Simulation summary

TiZrTaSe6, Cd substituting for Ti in a sheet, 1 in 4
functional: DFT-PBEsol
substitution energy: 3.3 eV

Heusler Co2MnGa (Fm-3m), (110) surface, 4.0 Å film
functional: DFT-PBEsol
mean distance to the nearest neighbour: 2.389 Å
distance between the film's outermost nuclei: 2.471 Å
shortest distance between two atoms: 2.365 Å

Ta3Te4(0001) surface (P6_3/m), 8.9 Å film
functional: DFT-HSE06
density of states within about 0.2 eV of the Fermi level: 0.377 states/eV per atom

Fe2Pt2Ni3 (C2/m), (100) surface, 12.2 Å film
functional: BEEF-vdW
density of states within about 0.2 eV of the Fermi level: 0.949 states/eV per atom
spin polarisation near the Fermi level: -67.30 %
largest spin moment on one atom: 3.036 μB

ScTaFe4 (F-43m)
functional: DFT-r2SCAN
density of states within about 0.4 eV of the Fermi level: 0.535 states/eV per atom
spin polarisation near the Fermi level: 6.33 %
largest spin moment on one atom: 2.444 μB
experiment: ScTaFe4 (alloy, P63/mmc): ordered moment 0.38 μB (for Fe, 1.5 K, neutron powder diffraction)

Mo8Co3Ir5 (Fmm2)
functional: SevenNet-0 (machine-learned potential)
formation energy: -0.2 eV per atom

Fe4CoGe2 (R-3m), neutral Ge_Fe center (next to 1 Co, 9 Fe and 4 Ge), 28-atom cell, from the pure elements
functional: DFT-r2SCAN
formation energy: 1.1 eV

Sc4PdNi3(10-10) surface (R-3m), 3.9 Å film
functional: DFT-HSE06
computed band gap: 0.0 eV

Mn2SnF6 (P-31m)
functional: DFT-r2SCAN
largest spin moment on one atom: 4.427 μB

Ta3Ru (Pm-3n), Zr_Ta center, 1 in 24
functional: MACE-MPA-0 (machine-learned potential)
substitution energy: 0.4 eV

Pt7Cu5 (Pmm2), neutral Pt vacancy (site 5 of 5), 36-atom cell, Cu-rich
functional: DFT-PBEsol
formation energy: 1.4 eV

aluminum, neutral O_i center, 27-atom cell
functional: DFT (LDA)
remark: doubtful: the k-mesh, or the interpolation on it, may be too coarse
density of states within about 0.4 eV of the Fermi level: 0.372 states/eV per atom

iron(II,III) oxide (I4_1/amd), Ir_Fe center (6-fold site), 1 in 12
functional: mBEEF
remark: doubtful: it includes the strain energy of another functional's geometry
substitution energy: 2.6 eV

Ag2CuVTe4 (P-42m), Co_Cu center, 1 in 4
functional: rMS-RPBEl
net spin moment of the cell: 2 μB
largest spin moment on one atom: 1.820 μB

NbFeIr2 (P4/mmm), neutral Fe_Nb center, 32-atom cell
functional: DFT-PBEsol
density of states within about 0.4 eV of the Fermi level: 0.845 states/eV per atom
spin polarisation near the Fermi level: -20.94 %
net spin moment of the cell: 12.85 μB
largest spin moment on one atom: 2.775 μB

HgZn3S3Te (P3m1), (11-20) surface, 6.0 Å film
functional: DFT-HSE06
electron affinity: 3.6 eV

Hf4NbVGe4 (P4/m)
functional: DFT-PBEsol
formation energy: -0.7 eV per atom

InGeS3, nanosheet
functional: DFT-PBEsol
computed widest gap near the Fermi level: 0.825 eV
computed gap between filled and empty levels: 0.825 eV

La5SnTe4 (I4/m)
functional: MACE-MPA-0 (machine-learned potential)
remark: without LO-TO splitting
highest zone-center phonon: 131 cm⁻¹

Ti2Ag(101) surface (I4/mmm), 14.1 Å film
functional: DFT-r2SCAN
work function: 3.4 eV

In5AlAsSb5 (Cm), neutral In_Sb center (site 4 of 5), 36-atom cell, from the pure elements
functional: r²SCAN+SOC
remark: doubtful: it includes the strain energy of another functional's geometry
formation energy: 1.6 eV

Ca4IrRh2PtSi4 (Pm)
functional: DFT-PBEsol
formation energy: -0.9 eV per atom

Zr6CN3 (C2)
functional: DFT-HSE06
density of states within about 0.4 eV of the Fermi level: 0.282 states/eV per atom
energy of mixing from Zr3N2 and Zr3C2 in the Immm structure: -21.49 meV/atom

Ti7Sn4(10-11) surface (R-3m), 14.3 Å film
functional: DFT (LDA)
work function: 3.9 eV